Computed values

Crystal; Space group; Case; Theory; Remark; Result; measured
Ge2SeTe; Cm; -; r2SCAN; -; "a 13.65 angstrom; unit-cell parameter b 4.060 angstrom; c lattice constant 11.98 angstrom; calculated density 5.609 g cm⁻³; mean nearest-neighbour distance 2.661 angstrom; cell angle beta (conventional cell) 109.7 °"; -
tetradymite-type Sb2SeTe2; -; -; HSEsol; doubtful: the step to a band edge, which was taken from another method's bands, may not hold here; calculated band gap Eg 0.00 eV; band gap = 0.34 eV (296 K, optical transmission)
Hf2ZrTaSe8; P2/m; +1% uniaxial strain parallel to [010]; r2SCAN+D3(BJ); doubtful; density of states within about 0.4 eV of the Fermi energy 0.246 states/eV per atom; -
Sr3HfTi2O9; P4/mmm; -1% biaxial strain in the (001) plane; HSEsol; -; calculated min. direct gap 3.522 eV; -